DFT results

According to GGA-PBEsol, an Al substitutional on Ge (next to 1 Ge and 3 Si) in GeSi₂ (space group No. 1) (1 in 8) has a lattice constant a of 3.905 Å, a length of lattice vector b of 6.715 Å, a unit cell dimension c of 10.35 Å, a doped-site bond distance d_avg, averaged over the 4 nearest neighbours of 2.428 Å and a lattice volume change on a per-atom basis of 0.551 %.

According to r²SCAN, ZrTa₂C₃ (space group No. 10) has a lattice constant a of 5.559 Å, a length of lattice vector b of 3.211 Å and a unit cell dimension c of 7.864 Å.

At the GGA-PBEsol level, Zn substituting for In in Co3InPbS2 (space group R-3m) (1 in 4) shows a lattice constant a of 5.281 Å, a unit cell dimension c of 13.38 Å, a doped-site bond distance d_avg, averaged over the 6 nearest neighbours of 2.679 Å and a lattice volume change on a per-atom basis of -1.174 %.

At the GGA-PBEsol level, a Mg substitutional on Ag (site 1 of 2) in Ag₂Cu₃Se₄ (space group No. 215) (1 in 8) shows a lattice constant a of 5.739 Å, a doped-site bond distance d_avg, averaged over the 4 nearest neighbours of 2.443 Å and a lattice volume change on a per-atom basis of -0.019 %.

According to PBE+D3(BJ), HfZrS4 (space group P-3m1) (under +1.5% of biaxial strain in the (0001) plane) has a lattice constant a of 3.670 Å and a unit cell dimension c of 11.40 Å.

At the GGA-PBEsol level, RhCo (space group R-3m) shows a lattice constant a of 2.601 Å, a unit cell dimension c of 24.93 Å, a calculated density of 11.04 g/cm^3, a mean nearest-neighbour (NN) spacing of 2.495 Å and a shortest interatomic distance d_min of 2.420 Å.

At the r²SCAN level, ZrTa₇C₈ (space group No. 10) shows a lattice constant a of 5.504 Å, a length of lattice vector b of 3.179 Å, a unit cell dimension c of 10.54 Å and a lattice parameter β (conventional cell) of 100.0 degrees.

According to GGA-PBE, a Mo substitutional on vanadium in TiVSi₄ (space group No. 11) (1 in 4) has a lattice constant a of 6.879 Å, a length of lattice vector b of 3.578 Å, a unit cell dimension c of 6.980 Å, a doped-site bond distance d_avg, averaged over the 10 nearest neighbours of 2.666 Å and a lattice volume change on a per-atom basis of 0.976 %.

According to r²SCAN, a La substitutional on Zr in ordered Hf₀.₅Zr₀.₅O₂ (space group No. 7) (1 in 4) has a lattice constant a of 5.221 Å, a length of lattice vector b of 5.248 Å, a unit cell dimension c of 5.447 Å, a doped-site bond distance d_avg, averaged over the 7 nearest neighbours of 2.417 Å and a lattice volume change on a per-atom basis of 6.025 %.

According to r²SCAN+D3(BJ), ZrPtS₂Se₂ (space group No. 156) has a lattice constant a of 3.668 Å and a unit cell dimension c of 11.30 Å.

According to GGA-PBE, a Sb substitutional on Sn (site 1 of 2) in MgZnSn₄O₁₀ (space group No. 38) (1 in 12) has a lattice constant a of 10.41 Å, a length of lattice vector b of 4.001 Å, a unit cell dimension c of 10.50 Å, a doped-site bond distance d_avg, averaged over the 6 nearest neighbours of 2.059 Å and a lattice volume change on a per-atom basis of 0.845 %.

According to GGA-PBE, ordered In₀.₅Ga₀.₅N (space group No. 8) has a lattice constant a of 12.59 Å, a length of lattice vector b of 3.387 Å and a unit cell dimension c of 8.051 Å.

At the GGA-PBEsol level, Al₂NP (space group No. 160) shows a lattice constant a of 3.452 Å, a unit cell dimension c of 17.46 Å, a calculated density of 2.736 g/cm^3, a mean nearest-neighbour (NN) spacing of 2.031 Å and a shortest interatomic distance d_min of 1.906 Å.

At the GGA-PBEsol level, MnFe6 (space group C2/m) (remark: doubtful) shows a lattice constant a of 8.037 Å, a length of lattice vector b of 2.423 Å, a unit cell dimension c of 7.272 Å, a calculated density of 9.191 g/cm^3, a mean nearest-neighbour (NN) spacing of 2.413 Å and a lattice parameter β (conventional cell) of 95.76 degrees.

At the r²SCAN level, ordered Ga₀.₇₅Al₀.₂₅P (space group No. 115) shows a lattice constant a of 3.863 Å and a unit cell dimension c of 10.90 Å.

According to GGA-PBEsol, a slab model of the (110) surface of CoNiAl₂ (about 8 Å thick) has a lattice constant a of 3.998 Å, a length of lattice vector b of 5.755 Å, a mean nearest-neighbour (NN) spacing of 2.417 Å and a thickness d from the bottommost to the topmost atom of 6.204 Å.

At the GGA-PBEsol level, a Sn substitutional on Ga in Sc₂InGaO₆ (space group No. 146) (1 in 4) shows a lattice constant a of 5.319 Å, a unit cell dimension c of 14.20 Å, a doped-site bond distance d_avg, averaged over the 6 nearest neighbours of 2.105 Å and a lattice volume change on a per-atom basis of 2.305 %.

At the GGA-PBEsol level, a Pt substitutional on Ni in CoNiSi₄ (space group No. 123) (1 in 4) shows a lattice constant a of 3.797 Å, a unit cell dimension c of 5.414 Å, a doped-site bond distance d_avg, averaged over the 8 nearest neighbours of 2.439 Å and a lattice volume change on a per-atom basis of 2.908 %.

At the GGA-PBEsol level, YSe (space group No. 139) (under -2% of biaxial strain in the (001) plane) shows a lattice constant a of 3.939 Å and a unit cell dimension c of 5.708 Å.

At the PBE+D3(BJ) level, As substituting for Te in SbScSe2Te (space group R3m) (1 in 7) shows a lattice constant a of 3.950 Å, a unit cell dimension c of 28.53 Å, a doped-site bond distance d_avg, averaged over the 3 nearest neighbours of 2.634 Å and a lattice volume change on a per-atom basis of -2.001 %.

At the r²SCAN level, PtCu₅ (space group No. 65) shows a lattice constant a of 3.692 Å, a length of lattice vector b of 10.79 Å, a unit cell dimension c of 3.675 Å, a calculated density of 11.63 g/cm^3, a mean nearest-neighbour (NN) spacing of 2.544 Å and a shortest interatomic distance d_min of 2.516 Å.

According to GGA-PBEsol, a Zn substitutional on Ga (site 4 of 8) in ordered GaAs₀.₈₇₅Sb₀.₁₂₅ (space group No. 8) (1 in 24) has a lattice constant a of 7.010 Å, a length of lattice vector b of 4.048 Å, a unit cell dimension c of 26.71 Å, a doped-site bond distance d_avg, averaged over the 4 nearest neighbours of 2.438 Å and a lattice volume change on a per-atom basis of -0.567 %.

At the PBE+D3(BJ) level, β-H₂CdO₂ (under -1.6% of biaxial strain in the (0001) plane (on the ordered crystal's own axes)) shows a lattice constant a of 3.496 Å and a unit cell dimension c of 4.659 Å. Measurements on unstrained H2CdO2 (CdI2 type, P-3m1) find a = 3.48, c = 4.67 Å.

At the PBE+D3(BJ) level, ordered WSe₀.₂₅Te₁.₇₅ (space group No. 6) shows a lattice constant a of 6.191 Å, a length of lattice vector b of 3.455 Å, a unit cell dimension c of 13.46 Å, a calculated density of 9.851 g/cm^3, a mean nearest-neighbour (NN) spacing of 2.716 Å and a lattice parameter β (conventional cell) of 91.90 degrees.

According to GGA-PBEsol, TaWMoP₃ (space group No. 156) has a lattice constant a of 3.232 Å and a unit cell dimension c of 9.694 Å.

According to GGA-PBEsol, AlPb2TaO6 (space group Pmm2) has a lattice constant a of 3.942 Å, a length of lattice vector b of 7.814 Å and a unit cell dimension c of 3.945 Å.

According to GGA-PBEsol, a free-standing 2D crystal of InSbTe₃ has a lattice constant a of 4.227 Å and a thickness d from the bottommost to the topmost atom of 7.059 Å.

At the GGA-PBEsol level, a Cl substitutional on S (site 2 of 3) in Mg₂Zn₄S₃Te₃ (space group No. 156) (1 in 9) shows a lattice constant a of 4.156 Å, a unit cell dimension c of 20.21 Å, a doped-site bond distance d_avg, averaged over the 4 nearest neighbours of 2.663 Å and a lattice volume change on a per-atom basis of 1.869 %.

At the rev-vdW-DF2 level, a W substitutional on Mo (site 4 of 4) in ordered MoSe₀.₂₅Te₁.₇₅ (space group No. 156) (1 in 12) shows a lattice constant a of 3.506 Å, a unit cell dimension c of 27.86 Å, a doped-site bond distance d_avg, averaged over the 6 nearest neighbours of 2.731 Å and a lattice volume change on a per-atom basis of 0.009 %.

According to GGA-PBEsol, RuO₂ (space group No. 205) has a lattice constant a of 4.817 Å, a calculated density of 7.909 g/cm^3, a mean nearest-neighbour (NN) spacing of 1.972 Å and a shortest interatomic distance d_min of 1.972 Å. When RuO2 (Pa-3) is measured, a = 4.859 Å (time-of-flight neutron powder diffraction). When RuO2 (P42/mnm) is measured, the density is 7 g/cm³.

At the GGA-PBEsol level, Al substituting for Zn in zinc-blende ZnSe (space group F-43m) (1 in 16) shows a lattice constant a of 5.672 Å, a doped-site bond distance d_avg, averaged over the 4 nearest neighbours of 2.435 Å and a lattice volume change on a per-atom basis of 1.883 %.

According to PBE+D3(BJ), a vanadium substitutional on W (site 2 of 4) in ordered WS₁.₅Se₀.₅ (space group No. 156) (8.33% V) has a lattice constant a of 3.186 Å, a unit cell dimension c of 24.36 Å, a doped-site bond distance d_avg, averaged over the 6 nearest neighbours of 2.408 Å and a lattice volume change on a per-atom basis of -0.752 %.